Computed values

Hg2GaAl (C2/m), on the lattice of Zn2GaAl by HSE (remark: without LO-TO splitting) -> highest zone-center phonon frequency 293 cm⁻¹
L11 PtPd (R-3m, #166) by GGA-PBEsol (remark: without LO-TO splitting) -> highest zone-center phonon frequency 221 cm⁻¹
Ti3RePt2 (P4/mmm, #123) by GGA-PBEsol (remark: without LO-TO splitting) -> highest zone-center phonon frequency 309 cm⁻¹
chalcopyrite CuBSe2 by GGA-PBEsol (remark: without LO-TO splitting) -> highest zone-center phonon frequency 583 cm⁻¹
K2BaCd2O4 (C2/m, #12) by HSE (remark: without LO-TO splitting) -> highest zone-center phonon frequency 488 cm⁻¹
Sr2Ni2Ru2Si3Ge (C2), -1.5% biaxial strain in the (001) plane by GGA-PBEsol (remark: without LO-TO splitting) -> highest zone-center phonon frequency 416 cm⁻¹
HfScInAl (I4/mmm, #139) by GGA-PBEsol (remark: without LO-TO splitting) -> highest zone-center phonon frequency 305 cm⁻¹
Hg2GeTe4 (I-4), +3.38% shear strain between [001] and [100] by HSE (remark: without LO-TO splitting) -> highest zone-center phonon frequency 238 cm⁻¹
LiY2AuO2Te2 (P-4m2, #115), ε_[100] = +1.6%, uniaxial by HSE (remark: without LO-TO splitting) -> highest zone-center phonon frequency 471 cm⁻¹
AlBAs2 (R3m), at 20 GPa by r²SCAN (remark: without LO-TO splitting) -> highest zone-center phonon frequency 754 cm⁻¹
1T-vanadium(IV) sulfide by r2SCAN+D3(BJ) (remark: without LO-TO splitting) -> highest zone-center phonon frequency 397 cm⁻¹ [measured: highest zone-centre phonon = 390 cm⁻¹ (powder, 5 K, far-infrared absorption in a CsI pellet)]
scandium triiodide (R-3, #148), biaxial ε_∥ = +1.5%, (0001) plane by rVV10 (remark: without LO-TO splitting) -> highest zone-center phonon frequency 236 cm⁻¹
TiIrCu2 (P4/nmm, #129) by MACE-MPA-0 (machine-learned potential) (remark: without LO-TO splitting) -> highest zone-center phonon frequency 266 cm⁻¹
rocksaline MgMoN2, ε_[11-20] = -0.8%, uniaxial by GGA-PBEsol (remark: without LO-TO splitting) -> highest zone-center phonon frequency 784 cm⁻¹
gallium(III) arsenide (P4_2/mnm, #136), +3.6% (001) biaxial strain, out-of-plane dimension fixed by PET-OMat-S (machine-learned potential) (remark: without LO-TO splitting) -> highest zone-center phonon frequency 242 cm⁻¹ [measured: unstrained GaAs (F-43m): highest zone-centre phonon = 267.5 cm⁻¹ (zone-centre TO phonon)]
NbAuPd (Cmme, #67) by GGA-PBEsol (remark: doubtful: it relaxed to a cell whose proportions differ from the given one's by over 8%; without LO-TO splitting) -> highest zone-center phonon frequency 247 cm⁻¹
Ga5N2As3 (R3m, #160), under an applied pressure of 3 GPa by GGA-PBEsol (remark: without LO-TO splitting) -> highest zone-center phonon frequency 615 cm⁻¹
NiAg2Sn2 (P-6m2, #187), lattice fixed to that of NiCu2Sn2 by PET-OMat-S (machine-learned potential) (remark: without LO-TO splitting) -> highest zone-center phonon frequency 288 cm⁻¹
Y2Ir2Cu (Immm, #71), ε_[010] = -1.5%, uniaxial by GGA-PBEsol (remark: without LO-TO splitting) -> highest zone-center phonon frequency 222 cm⁻¹
LaP2O4I (P4/mmm, #123) by MACE-MPA-0 (machine-learned potential) (remark: without LO-TO splitting) -> highest zone-center phonon frequency 445 cm⁻¹
NaLiTeO4 (I-4, #82), uniaxial strain ∥ [110]: +2.4%, transverse dimensions constant by B3LYP (remark: without LO-TO splitting) -> highest zone-center phonon frequency 782 cm⁻¹
Rh2O3(II)-type gallia, biaxial ε_∥ = +0.5%, (010) plane by r²SCAN (remark: without LO-TO splitting) -> highest zone-center phonon frequency 727 cm⁻¹ [measured: unstrained Ga2O3 (β, C2/m): highest zone-centre phonon = 772 cm⁻¹ (298 K, Ag(10), highest Raman-active mode)]
CaH4O2Br2 (C2/m, #12) by GGA-PBEsol (remark: without LO-TO splitting) -> highest zone-center phonon frequency 3415 cm⁻¹
RbNaZnF6 (P312) by HSE (remark: doubtful: a missing or small moment may come from starting with too little spin, or none; without LO-TO splitting) -> highest zone-center phonon frequency 474 cm⁻¹
In2SnF4 (I4/mmm, #139) by rVV10 (remark: without LO-TO splitting) -> highest zone-center phonon frequency 316 cm⁻¹
ZnAl2SeS3 (Cm, #8) by GGA-PBEsol (remark: without LO-TO splitting) -> highest zone-center phonon frequency 460 cm⁻¹
WAs2 (C2/m), -1% biaxial strain in the (001) plane by GGA-PBEsol (remark: without LO-TO splitting) -> highest zone-center phonon frequency 309 cm⁻¹
DyAg3Ga2 (P6/mmm, #191) by MACE-MPA-0 (machine-learned potential) (remark: without LO-TO splitting) -> highest zone-center phonon frequency 208 cm⁻¹
Ba2Pt3Ga (Pmm2, #25) by GGA-PBEsol (remark: without LO-TO splitting) -> highest zone-center phonon frequency 218 cm⁻¹
ZnHgSeTe (P3m1), -3% biaxial strain in the (001) plane by PET-OMAD-S (machine-learned potential) (remark: without LO-TO splitting) -> highest zone-center phonon frequency 219 cm⁻¹
Zn2SnSiBiAs3 (P1) by GGA-PBEsol (remark: without LO-TO splitting) -> highest zone-center phonon frequency 359 cm⁻¹
Ti2S3Se (C2/m, #12), lattice fixed to that of Zr2S3Se by r2SCAN+D3(BJ) (remark: without LO-TO splitting) -> highest zone-center phonon frequency 338 cm⁻¹